DFT results

Compound & Space group & Case & Functional & Remark & Result & measured \\
\hline
ordered Sn0.1Ge0.3Si0.6 & Imm2, #44 & - & PBEsol & without LO-TO splitting & ω_max(Γ) 471 1/cm & - \\
In4O5Te & C2/m, #12 & - & PBEsol & without LO-TO splitting & ω_max(Γ) 680 1/cm & - \\
SrCdSn & P63mc & - & PBEsol & - & volume 28.0 Å³/atom & - \\
ordered PrAgZn0.5Hg0.5Ga2 & C222, #21 & - & PBEsol & - & electronic DOS in a window of about ±0.2 eV centered on the Fermi energy 1.811 states/eV per atom; spin polarization ratio near the Fermi energy 75.83 %; largest on-site spin moment 2.014 μB & - \\
palmierite-type Sr3V2O8 & - & -1.5% biaxial strain in the (10-10) plane & LC-ωPBE & - & calculated direct band gap 11.09 eV & unstrained Sr3V2O8 (R-3m): band gap = 3.45 eV (powder, 295 K, UV-visible diffuse reflectance) \\
ordered AlP0.4As0.4Sb0.2 & R3m, #160 & - & r2SCAN & - & lowest zone-center optical phonon frequency (negative if imaginary) 48.60 1/cm & - \\
NbRu2Al & Fm-3m, #225 & +0.5% uniaxial strain along [111] & MS1 & - & volume 14.6 Å³/atom & unstrained NbRu2Al (Fm-3m): volume = 14.43 Å³/atom (diffraction) \\
Ba4AsCl5 & Immm & - & LDA & doubtful: it includes the strain energy of another functional's geometry & ΔH_f -2.34 eV atom⁻¹ & - \\
L12 PtPd3 & Pm-3m, #221 & - & EAM (force field) & - & volume 14.6 Å³/atom & - \\
Na2TlInBr4 & P2/m, #10 & -1.5% uniaxial strain along [100] & HSE06 & - & lattice parameter a 7.575 Å; b 4.460 Å; c-axis lattice parameter 8.028 Å; calculated density 4.426 g/cc; mean nearest-neighbour distance 3.100 Å; shortest Br nearest-neighbour distance 3.016 Å & - \\
Cs2SeS2 & Cmc21, #36 & - & PBEsol & doubtful & mean clamped-ion dielectric constant 4.820; direction-averaged n(0) 2.195 & - \\
Sc2As & P4/nmm & - & optB86b-vdW & - & electronic DOS in a window of about ±0.2 eV centered on the Fermi energy 0.783 states/eV per atom & - \\
Y3ScHf4Ag4 & Cm, #8 & - & r2SCAN+SOC & - & electronic DOS in a window of about ±0.4 eV centered on the Fermi energy 0.787 states/eV per atom & - \\
Sc2RhNi & P4/mmm, #123 & - & PBEsol & - & electronic DOS in a window of about ±0.2 eV centered on the Fermi energy 0.502 states/eV per atom; Fermi-surface average of v_F 4.962 10⁵ m/s & - \\
CdBe5S4Te2 & P3m1, #156 & - & PBEsol & - & C13 36.32 GPa; C33 172.5 GPa; C44 33.37 GPa; Poisson's ratio (Voigt–Reuss–Hill average) 0.262; aggregate compressional wave velocity V_P 5.577 km/s; polycrystalline transverse sound velocity 3.169 km/s & - \\
Hf2SnSSe5 & P3m1, #156 & - & HSE06+D3(BJ) & - & C13 12.65 GPa; C33 51.25 GPa; C44 14.55 GPa; Poisson's ratio (Voigt–Reuss–Hill average) 0.224 & - \\